tetragonal K2ZnSn2Se6 [P4/ncc]; vdW-DF3-opt2; volume: 29.5 Å³/atom [experimental value: volume = 29.55 Å³/atom (293 K, diffraction)]
orthorhombic CsB3O5 [P2_12_12_1], structure relaxed at the r²SCAN level; DD-r2SCANH with spin-orbit coupling; calculated band gap: 9.67 eV [experimental value: optical gap = 7.42 eV (absorption edge)]
columbite CaNb2O6; r2SCAN+rVV10; volume: 12.4 Å³/atom [experimental value: volume = 12.41 Å³/atom (diffraction)]
rhombohedral Bi2Te3 [R-3m]; r²SCAN; elastic constant C33: 17.5 GPa; elastic constant C44: 9.7 GPa; elastic constant C66: 22.8 GPa [experimental value: C33 = 47.7 GPa (280 K, ultrasound), C44 = 27.38 GPa (single crystal, 300 K), C66 = 23.35 GPa (single crystal, 300 K, sound velocity)]
cubic Ba4Cu3Ge20 [Pm-3n]; BEEF-vdW; lattice constant a: 10.900 Å [experimental value: a = 10.676 Å (diffraction)]
α-CuN3; PBE (remark: of the electrons alone, at long wavelengths); refractive index: 1.92; birefringence: 1.09
Sr2SnS3F2 [Pnma]; HSEsol; calculated band gap: 3.21 eV [experimental value: Sr2SnS3F2 (orthorhombic): band gap = 3.06 eV]
calciotantite (CaTa4O11); r2SCAN, corrected for spin-orbit coupling; formation energy: -3.21 eV/atom